DFT results

Task: estimate the PET-OMat-S (machine-learned potential) result for Na6VWO8 in P2, no. 3.
Answer: atomic volume 12.2 A^3/atom

Task: estimate the DFT-r2SCAN result for ordered In0.75Al0.25P in P-43m, no. 215 (+2.4% (001) biaxial strain, out-of-plane dimension fixed).
Answer: static dielectric constant 12.4

Task: estimate the DFT-PBE result for CrFe2V2Si3 in Ibam.
Answer: a 9.092 Å, b 9.185 Å and c-axis length 4.637 Å

Task: estimate the PET-OMat-S (machine-learned potential) result for MgAuZn2 in Fm-3m.
Answer: heat of formation -0.23 eV/atom

Task: estimate the DFT-PBEsol result for Ni2NCl in P-4m2, no. 115 (remark: without LO-TO splitting).
Answer: highest-frequency Γ mode without LO–TO splitting 729 cm⁻¹

Task: estimate the DFT (LDA) result for D022 VNi3 in I4/mmm (at 1.5 GPa).
Answer: atomic volume 10.4 A^3/atom
As measured, VNi3 (I4/mmm) at ambient pressure has a volume of 11.31 Å³/atom (diffraction).

Task: estimate the PET-OMat-S (machine-learned potential) result for BaCaVO4 in I4mm, no. 107 ((100) biaxial strain, ε = +3%).
Answer: energy relative to the unstrained structure 11.56 meV atom⁻¹ and mean in-plane stress (negative in compression) 4.134 GPa

Q: What does DFT-PBEsol give for Cu3S2Se in P-6m2, no. 187?
A: The mean density of states in a window of roughly ±0.4 eV centred on EF is 0.306 states/eV per atom.

Task: estimate the PBEsol+D3(BJ) result for cadmoselite (cadmium selenide) (+3% uniaxial deformation along [0001]).
Answer: atomic volume 27.4 A^3/atom
As measured, unstrained CdSe (P63mc) has a volume of 28.05 Å³/atom (diffraction).

Q: What does DFT-PBEsol give for PtGe in P213 (on the lattice of CoGe)?
A: The calculated bandgap energy is 0.00 eV.
As measured, unstrained PtGe (Pnma) has a band gap of 0 eV (a metal, no gap).

Q: What does DFT-PBEsol give for a 2D sheet of GaTe (gallium(II) telluride) (uniaxial strain of +4% in the sheet plane, transverse to the shortest primitive vector, no Poisson relaxation)?
A: The mean nearest-neighbor separation is 2.554 Å, the height difference Δz between the highest and lowest atoms is 5.282 Å, the shortest Ga–X distance (X in the first shell) is 2.414 Å and the maximum first-shell bond length around gallium is 2.708 Å.

Q: What does DFT-PBEsol give for InAlGa3Sb5 in Pm, no. 6?
A: The a is 7.567 Å, the b is 4.419 Å, the c-axis length is 18.10 Å, the theoretical density is 5.316 g/cm^3, the mean nearest-neighbor separation is 2.665 Å and the β (conventional cell) is 97.81 degrees.

Q: What does DFT-r2SCAN give for RbNbSe3 in Amm2 (remark: doubtful: it includes the strain energy of another functional's geometry)?
A: The heat of formation is -1.01 eV/atom.

Task: estimate the DFT-PBE result for Mn2PdNiSb2 in P-62m.
Answer: mean density of states in a window of roughly ±0.4 eV centred on EF 0.647 states/eV per atom, spin polarization near EF -26.64 % and maximum local spin moment 3.525 μ_B

Task: estimate the DFT-r2SCAN result for SrSn2As2 in R-3m, no. 166 ((0001) biaxial strain, ε = +1.6%) (remark: without LO-TO splitting).
Answer: highest-frequency Γ mode without LO–TO splitting 187 cm⁻¹

Task: estimate the DFT-PBE result for monoclinic ZrO2 in P21/c (-1.5% biaxial strain in the (010) plane).
Answer: maximum first-shell bond length around oxygen 2.275 Å and strain perpendicular to the (010) plane 1.218 %